Computed values

* InGa2As3 (Imm2), +0.5% biaxial strain in the (010) plane: DFT-PBEsol cell length a 4.118 Å, b-axis length 12.26 Å, c lattice constant 5.835 Å, calculated density 5.400 g/cm^3, average nearest-neighbor distance ⟨dNN⟩ 2.480 Å, shortest As–X distance (X in the first shell) 2.452 Å
* Ti3S4Se2 (P-3m1): rVV10 heat of formation -1.3 eV/atom
* WMoS4 (Pmma): r2SCAN+rVV10 directionally averaged hole effective mass (harmonic mean) 0.712 mₑ
* NiAgSn8 (C222): vdW-DF-cx volume per atom 24 Å^3/atom
* WHfO5 (Cm), (100) biaxial strain, ε = +0.5%: DFT-PBEsol (remark: doubtful) directionally averaged hole effective mass (harmonic mean) 2.014 mₑ
* Mg6ZnO7 (R-3m), +1% biaxial strain in the (11-20) plane: PET-OMAD-S+D3(BJ) (machine-learned potential) volume per atom 9 Å^3/atom
* Ge7Sn (P3m1), +3% biaxial strain in the (0001) plane: GFN1-xTB (tight binding) volume per atom 26 Å^3/atom
* CoIr7Sc4 (C2/m): DFT-PBEsol (remark: without LO-TO splitting) highest phonon wavenumber at q = 0 (without LO–TO splitting) 285 1/cm
* Hf2P3I3 (Pm), (001) biaxial strain, ε = -2%: PBE+D3(BJ) calculated Eg 0.2 eV
* InAgPdMn (F-43m): DFT-PBE volume per atom 17 Å^3/atom
* GaAlSbBi (Pmm2): DFT-PBE polycrystalline shear modulus in the Voigt-Reuss-Hill approximation 23.61 GPa, Hill-averaged Young's modulus 59.58 GPa, longitudinal acoustic velocity (polycrystalline average) 3.618 km s⁻¹, polycrystalline shear wave velocity 2.056 km s⁻¹, Debye temperature ΘD from the average sound velocity 214.8 K
* thortveitite-type Cd2As2O7: PBE+D3(BJ) calculated Eg 1.8 eV
* Cr4InAgSe8 (F-43m): DFT-PBE DOS within ~0.4 eV of EF 0.101 states/eV per atom, spin polarization P close to the Fermi level 50.91 %, largest local spin magnetic moment μ_spin 3.014 μB
* Bi2SbGaTe6 (Cm), +0.5% biaxial strain in the (100) plane: rev-vdW-DF2 cell length a 20.38 Å, b-axis length 4.308 Å, c lattice constant 7.526 Å, calculated density 6.987 g/cm^3, average nearest-neighbor distance ⟨dNN⟩ 2.965 Å, shortest Bi–X distance (X in the first shell) 3.086 Å
* L12 SnPt3, under an applied pressure of 8 GPa: DFT-PBE volume per atom 16 Å^3/atom [lab value: SnPt3 (Pm-3m) at ambient pressure: volume = 16.00 Å³/atom (diffraction)]
* NiPS3 (C2/m), -0.75% biaxial strain in the (001) plane: rVV10 cell length a 5.829 Å, b-axis length 10.10 Å, c lattice constant 6.639 Å, calculated density 3.301 g/cm^3, average nearest-neighbor distance ⟨dNN⟩ 2.138 Å, shortest Ni–X distance (X in the first shell) 2.456 Å [lab value: NiPS3 (C2/m): a = 5.812 Å (on the paper's own axes)]
* Ge3Si3N8 (Pm), +1.5% biaxial strain in the (001) plane, other dimensions held: DFT-r2SCAN directionally averaged hole effective mass (harmonic mean) 1.215 mₑ, strain energy per atom 7.753 meV per atom, mean in-plane stress σ∥ (positive = tensile) 7.562 GPa
* Ga2NbSc (Pmm2): DFT-PBEsol heat of formation -0.3 eV/atom
* CdS (P63mc), on the lattice of CdSe: PBE+rVV10L polycrystalline shear modulus in the Voigt-Reuss-Hill approximation 17.89 GPa, Hill-averaged Young's modulus 44.56 GPa, elastic tensor component C11 54.64 GPa, elastic tensor component C12 19.27 GPa, elastic tensor component C13 13.81 GPa [lab value: unstrained CdS (P63mc): shear modulus = 15 GPa; unstrained CdS (hexagonal (6mm), P63mc): C12 = 52.1 GPa (single crystal); unstrained CdS (hexagonal, P63mc): Young's modulus = 42 GPa (293 K, polycrystal average from single-crystal data), C13 = 47.5 GPa (single crystal, 298 K); unstrained CdS (wurtzite, P63mc): C11 = 84.3 GPa]
* Sn2Cu3Ni2Co (Pm), uniaxial strain ε = +1.5% along [100]: DFT-PBEsol maximum first-shell bond length around cobalt 2.864 Å, average transverse strain -0.500 %
* MnFe5Sn2Ge2 (Cm), +3% uniaxial strain along [100]: DFT-PBE maximum first-shell bond length around tin 3.054 Å, average transverse strain -0.754 %
* PdCoSi2 (P2_1), uniaxial strain ε = -3% along [010]: DFT-PBE DOS within ~0.2 eV of EF 0.408 states/eV per atom
* YGaAl2N4 (Pm): GW (G₀W₀@PBE) calculated Eg 3.2 eV
* InV2O4 (Fd-3m): DFT (LDA) (remark: not the ground state) volume per atom 11 Å^3/atom